K4CuCrS4 in I222, +2% biaxial strain in the (001) plane, other dimensions held | PW91 | mean density of states in a window of roughly ±0.2 eV centred on E_F 0.508 states/eV per atom | spin polarization near E_F 100 % | max. atomic spin moment m_s 2.753 μ_B
D0a NbNi3, ε_biax = +1.5% in the (001) plane | PET-MAD-S 1.6 (machine-learned potential) | volume 12.3 A^3/atom [expt.: unstrained NbNi3 (Pmmn): volume 12.32 Å³/atom (diffraction)]
B2AlSb3 in No. 44 | HSE06@PBE | theoretical E_g (direct) 1.082 eV
SrPbRu2O6 in No. 38, ε_biax = +2.4% in the (001) plane | MACE-MPA-0 (machine-learned potential) | energy difference ΔE with respect to the unstrained lattice 9.535 meV atom⁻¹ | ⟨σ_∥⟩ (tension positive) 5.056 GPa
Zn2SSe in No. 115, ε_biax = +3% in the (001) plane | LAK | energy difference ΔE with respect to the unstrained lattice 8.674 meV atom⁻¹ | ⟨σ_∥⟩ (tension positive) 2.176 GPa
Li2HOCl in No. 62 | LAK | E_form -1.87 eV per atom
K3Bi in Fm-3m, at 2 GPa | WC | theoretical E_g (direct) 0.686 eV
MgFeClBr3, two-dimensional crystal | WC | workfunction 5.09 eV
Hf3Ti3N4O6 in Cm, -1.2% biaxial strain in the (001) plane | PBEsol | orientationally averaged effective hole mass (harmonic average) 1.504 m_0 | energy difference ΔE with respect to the unstrained lattice 4.971 meV atom⁻¹ | ⟨σ_∥⟩ (tension positive) -5.147 GPa
B4N3As in Pmm2 | PBE+D3(BJ) | volume 10.9 A^3/atom
In2CO in P4/mmm, +2% biaxial strain in the (001) plane, other dimensions held | PBE | mean density of states in a window of roughly ±0.2 eV centred on E_F 0.170 states/eV per atom | average Fermi velocity 7.528 10⁵ m/s | energy difference ΔE with respect to the unstrained lattice 8.712 meV atom⁻¹ | ⟨σ_∥⟩ (tension positive) 5.069 GPa
BaSrPI in R3m | PBEsol | average electron effective mass 0.44 m_0